{"compound": "AcInOS2", "space_group": "P4/nmm", "method": "DFT-HSE06", "theoretical band gap Eg [eV]": 2.53}
{"compound": "CdLi5", "space_group": "P-62m", "method": "RPA@r2SCAN", "remark": "doubtful: it includes the strain energy of another functional's geometry", "formation energy [eV/atom]": -0.09}
{"compound": "silicon(IV) oxide", "space_group": "P-3m1", "method": "HSE06+BSE", "extinction coefficient k at 193 nm": 0.000}
{"compound": "TaWIrNi5", "space_group": "Amm2", "method": "OFR2", "mean density of states in a window of roughly ±0.2 eV centred on EF [states/eV per atom]": 0.675}
{"compound": "In2GaBSb4", "space_group": "I-42m", "method": "AM05", "remark": "doubtful: it includes the strain energy of another functional's geometry", "formation energy [eV/atom]": 0.12}
{"compound": "Co3RuAl2", "space_group": "Cm", "method": "PET-OMat-S (machine-learned potential)", "formation energy [eV/atom]": -0.20}
{"compound": "copper selenophosphate", "space_group": "I-42m", "method": "DFT-HSE06", "theoretical band gap Eg [eV]": 1.30, "lab value": "Cu3PSe4 (Pmn21): band gap 1.35 eV (optical band gap)"}
{"compound": "MgTiCdGa", "space_group": "Pmmm", "system": "-1.5% biaxial strain in the (010) plane", "method": "LAK", "optical reflectivity at a wavelength of 589 nm [%]": 47.76, "index of refraction at 589 nm": 3.295, "extinction coefficient k at 589 nm": 2.604, "index of refraction at 193 nm": 0.825, "extinction coefficient k at 193 nm": 2.634}